Simulation summary

With PET-MAD-S 1.6 (machine-learned potential), we obtain for ordered InP₀.₂₅As₀.₅Sb₀.₂₅ (Pmm2) a Debye characteristic temperature from elastic data of 230.5 K.

Calculations on ordered ZnS₀.₄Se₀.₄Te₀.₂ (R3m) ((101̄0) in-plane biaxial strain of -1.5%) with HSE yield a mean atomic volume of 22.5 Å³ per atom.

With r²SCAN, we obtain for Bi₆Mg₄O₁₃ (Amm2) (remark: doubtful) a hole effective mass m_h* harmonically averaged over directions of 2.212 mₑ.

With GGA-PBEsol, we obtain for NbTaBa₂O₇ (Cm) a mean atomic volume of 20.0 Å³ per atom.

Calculations on CsAuMgTe2 (Cmme) with r²SCAN+rVV10 yield a mean atomic volume of 35.0 Å³ per atom.

With r²SCAN, we obtain for BeAlSiPN2 (Cc) a mass per unit volume of 2.994 g/cm³, a mean distance to the closest neighbouring atom of 1.851 Å, a unit cell dimension a of 9.517 Å, a b of 5.587 Å, a length of lattice vector c of 5.971 Å and a lattice parameter β (conventional cell) of 120.7 deg.

Calculations on Al4SiGe3P4 (Cm) (-1% biaxial strain in the (001) plane) with r²SCAN yield a calculated lowest direct bandgap of 1.093 eV.

With vdW-DF2, we obtain for TiZr₂MoN₄ (Pmm2) (remark: doubtful: it includes the strain energy of another functional's geometry) an enthalpy of formation of -1.44 eV per atom.

Calculations on InAgSe₂ (R3̄m) (uniaxial strain ε = -0.75% along [11̄00]) with HSE yield a strain energy of 0.240 meV/atom and an axial stress under uniaxial loading (tensile positive) of -0.577 GPa.

Calculations on SnCd₂S₂Se (P3m1) with LDA yield a mean atomic volume of 21.0 Å³ per atom.

Calculations on M'-TaYO₄ (P2/c) with r²SCAN yield a mean atomic volume of 12.3 Å³ per atom. In the lab, TaYO4 (P2/c) shows a volume of 12.22 Å³/atom (diffraction).

With LDA, we obtain for ReTa₅ (P4/mmm) an electronic density of states near the Fermi level (within about 0.2 eV) of 0.849 states/eV per atom.

With GGA-PBEsol, we obtain for HfZrRu2Sb2 (P-4m2) a mean atomic volume of 20.4 Å³ per atom.

With r²SCAN, we obtain for Ba₂Sb₂O₅ (P2₁/c) an enthalpy of formation of -2.22 eV per atom.

With r²SCAN, we obtain for ordered Zn₀.₅Hg₀.₅S₀.₂₅Se₀.₂₅Te₀.₅ (Fmm2) (remark: doubtful: the gap is so narrow that the bands may be inverted) an electron effective mass m* of 0.04 mₑ.

With GGA-PBEsol, we obtain for InHf₈ (I4/mmm) an enthalpy of formation of -0.07 eV per atom.

With r²SCAN+SOC, we obtain for B₅N₂SbPAs (Cm) an electronic density of states near the Fermi level (within about 0.4 eV) of 0.050 states/eV per atom.

Calculations on FeK₂GeTe₄ (I4̄2m) with GGA-PBEsol yield a second-order elastic constant C44 of 7.11 GPa, a largest on-site spin moment of 3.237 μB, a Poisson's ratio (Voigt–Reuss–Hill average) of 0.287, a polycrystalline longitudinal sound velocity of 2.648 km s⁻¹, a transverse acoustic velocity v_T in polycrystalline form of 1.447 km s⁻¹ and a Debye characteristic temperature from elastic data of 152.9 K.

With HSE, we obtain for AlGaInBP₄ (I4̄) a calculated lowest direct bandgap of 1.799 eV.

Calculations on PbCs₂BrI₃ (Immm) ((001) in-plane biaxial strain of -0.8%) with SevenNet-l3i5+D3(BJ) (machine-learned potential) yield a strain energy of 0.708 meV/atom and a mean in-plane normal stress in the tension-positive convention of -0.286 GPa.

Calculations on LiGeSb (P6₃mc) with HSE yield a mean atomic volume of 23.9 Å³ per atom.

Calculations on Cu₂Nb₃ (I4/mmm) with PET-OMat-S (machine-learned potential) yield a mean atomic volume of 16.0 Å³ per atom.

With HISS+SOC, we obtain for Al₂CuAg (I4̄m2) an electronic density of states near the Fermi level (within about 0.2 eV) of 0.284 states/eV per atom and a Fermi velocity averaged over the Fermi surface of 11.11 10⁵ m/s.

With LDA, we obtain for ordered Cd₀.₇₅Zn₀.₂₅Se (Cm) an electron effective mass m* of 0.05 mₑ.